Computed values

- Zr4BN3 (Pm-3m, no. 221), neutral v(N) center, 32-atom cell: HSE06 average DOS within approximately ±0.4 eV of the Fermi level 0.251 states/eV per atom
- HfBe2 (P6/mmm, no. 191), (11-20) facet, 3.8 Å film: optB86b-vdW (remark: doubtful: it includes the strain energy of another functional's geometry) E_surf 2.61 J m-2
- Al4Ga4Se7S (P3m1, no. 156): RS-DDH calculated widest gap in the density of states around E_F 2.046 eV, calculated energy gap between occupied and unoccupied states 2.046 eV
- NbHf2B6 (P6/mmm, no. 191): RPA@r²SCAN formation energy per atom -0.92 eV atom⁻¹
- SrGaSi (I41md), neutral Ga vacancy, 30-atom cell, from the pure elements: PBEsol formation enthalpy 1.18 eV
- Ta4SrO11 (P6322, no. 182), Cd(Ta) center (site 2 of 2), 1 in 8: r2SCAN unit-cell parameter a 6.352 Å, c 12.33 Å, average distance from the dopant site to its 6 nearest neighbors 2.142 Å, relative change in volume per atom 1.644 %
- MgPtAgGa (F-43m), (110) surface, 8.9 Å film: PBEsol average DOS within approximately ±0.2 eV of the Fermi level 0.349 states/eV per atom
- CoO (P63mc, no. 186), (10-10) facet, 7.0 Å film: PBEsol (remark: not the ground state) work function 5.54 eV; vs lab value: CoO (Fm-3m): work function 4.6 eV (photoemission spectroscopy)
- ZnAuPdMg (F-43m, no. 216), (110) facet, 13.3 Å film: LDA average DOS within approximately ±0.2 eV of the Fermi level 0.402 states/eV per atom
- SnAg5 (Cmmm, no. 65), (100) facet, 8.4 Å film: r2SCAN average nearest-neighbor distance ⟨d_NN⟩ 2.867 Å, vertical distance between the film's topmost and bottommost nuclei 6.634 Å, minimum interatomic distance 2.822 Å
- ZrTi2PdO (I4/mcm), neutral Zr-on-Pd antisite, 30-atom cell: SCAN+rVV10 average DOS within approximately ±0.4 eV of the Fermi level 0.809 states/eV per atom
- BiGaCsH (P3m1, no. 156): PBEsol C44 12.95 GPa, ν_VRH 0.267, polycrystalline P-wave velocity 2.610 km/s, S-wave velocity of the polycrystalline material 1.472 km/s, Debye temperature from elastic constants 158.7 K
- SnCd2GeP4 (I-4, no. 82): r2SCAN formation energy per atom -0.16 eV atom⁻¹
- Ca3CuN2O (P4/mmm), (110) surface, 9.8 Å film: HSE06 calculated bandgap 0.00 eV
- corundum-type In2O3, Ir(In) center, 1 in 12: TASK total spin moment m_s of the cell 0.000 Bohr magnetons, maximum site-projected spin moment 0.003 Bohr magnetons
- CaSrSb (I4/mmm, no. 139), (100) facet, 12.1 Å film: r²SCAN+D3(BJ)+SOC (remark: doubtful: it includes the strain energy of another functional's geometry) E_surf 0.85 J m-2
- AlNa3F6 (P21/c, no. 14), Pb(Al) center, 1 in 4: r2SCAN total spin moment m_s of the cell 1 Bohr magnetons, maximum site-projected spin moment 0.235 Bohr magnetons
- Co2Ge3O8 (C2/m, no. 12), (110) facet, 14.7 Å film: r²SCAN+rVV10 VBM depth below vacuum 6.16 eV
- Mg2SrBaSi2 (P4mm, no. 99): HSE06 average DOS within approximately ±0.4 eV of the Fermi level 0.066 states/eV per atom
- In2CdO4 (I41/amd, no. 141), W(Cd) center, 1 in 4: PBEsol (remark: doubtful) total spin moment m_s of the cell 0.441 Bohr magnetons
- GdCsS2 (R-3m, no. 166): PBEsol unit-cell parameter a 4.081 Å, c 23.77 Å; vs lab value: a = 4.116, c = 24.043 Å
- Cu2La (I41/amd, no. 141): SG4 calculated bandgap 0.00 eV
- V3Al (Pm-3n), In substituting for Al, 25% In: r2SCAN unit-cell parameter a 4.828 Å, average distance from the dopant site to its 12 nearest neighbors 2.800 Å, relative change in volume per atom 2.843 %
- K2NaTiOF5 (I4mm): HSE06 average volume per atom 14.7 Å3/atom